DFT results

PBEsol gives BaSrRu2O6 (Amm2, no. 38) (under biaxial strain of +1% in the (010) plane) a density of states within about 0.2 eV of the Fermi energy of 0.644 states/eV per atom, an E_strain of 2.670 meV atom⁻¹ and a mean biaxial stress (tension positive) of 3.624 GPa.
rev-vdW-DF2 gives ordered Ge0.875Si0.125C (P3m1, no. 156) (under biaxial strain of -1.6% in the (0001) plane) a unit-cell edge length a of 2.942 Å, a cell parameter along the c axis of 26.77 Å, a ρ of 5.236 g/cc, a mean nearest-neighbour distance of 1.876 Å, a minimum distance from Si to its nearest neighbors of 1.814 Å and a maximum first-shell bond length around silicon of 1.915 Å.
PBE+D3(BJ) predicts that ordered MnSe0.25Te0.75 (P4mm, no. 99) (remark: not the ground state) has a net spin moment of 0.76 μB per atom.
GFN1-xTB (tight binding) gives a freestanding sheet of MoS2 (strained +0.8% along both in-plane axes) a lowest optical phonon frequency at Γ (imaginary shown as negative) of 238.5 1/cm.
PBEsol predicts that RbLaSn2O6 (P4/mmm, no. 123) (under biaxial strain of +0.75% in the (100) plane) (remark: doubtful) has an orientationally averaged effective hole mass (harmonic average) of 2.801 m_e.
PBE predicts that ordered In0.5Ga0.5Se (I222, no. 23) (cell parameters taken from InGaTe2) has a mean nearest-neighbour distance of 2.769 Å and a ⟨d_NN⟩ (Se site, 2-fold coordination) of 2.587 Å.
SevenNet-0 (machine-learned potential) gives alpha-CsCl (Pm-3m) (-0.5% biaxial strain in the (111) plane) an E_strain of 0.092 meV atom⁻¹ and a mean biaxial stress (tension positive) of -0.079 GPa.
PET-MAD-S 1.6 (machine-learned potential) gives Ta2NbWRu4 (P4mm) a shear modulus (VRH average) of 46.81 GPa, a polycrystalline Young's modulus (Hill) of 130.8 GPa, an elastic stiffness constant C11 of 340.5 GPa, an elastic stiffness constant C12 of 118.0 GPa, an elastic stiffness constant C13 of 177.7 GPa and an elastic stiffness constant C33 of 285.0 GPa.
vdW-DF-cx gives MgZnSn2O6 (R3, no. 146) (remark: doubtful: it includes the strain energy of another functional's geometry) a formation energy from the elements of -1.94 eV per atom.
LAK predicts that TaTiRu2 (P4/mmm) (-1.5% biaxial strain in the (100) plane) has a density of states within about 0.2 eV of the Fermi energy of 0.601 states/eV per atom.
RPBE gives Co3ZnSi5 (P3m1, no. 156) a density of states within about 0.2 eV of the Fermi energy of 0.485 states/eV per atom.
HSE06@PBE gives NiAs-type MgTe a calculated smallest valence-to-conduction band gap at the same k-point of 2.577 eV. In the lab, MgTe (F-43m) shows a band gap of 3.5 eV (quoted in the Experimental column of Table 1).
WC gives ordered Mg0.5Zn0.5O (P4/mmm, no. 123) (under biaxial strain of +3% in the (001) plane) a calculated smallest valence-to-conduction band gap at the same k-point of 2.494 eV. When Mg0.5Zn0.5O (alloy, P63mc) is measured, the band gap is 4.5 eV (film).
PBEsol predicts that FePtNi2 (Cmmm) has a unit-cell edge length a of 5.119 Å, a b of 7.146 Å, a cell parameter along the c axis of 2.624 Å, a ρ of 12.74 g/cc and a mean nearest-neighbour distance of 2.560 Å.
PBEsol gives A15 Cr3Pt (P42/mmc starting geometry) a formation energy from the elements of -0.02 eV per atom.
MACE-MPA-0 (machine-learned potential) gives In2GaAlS6 (R3, no. 146) a lowest optical phonon frequency at Γ (imaginary shown as negative) of 56.24 1/cm.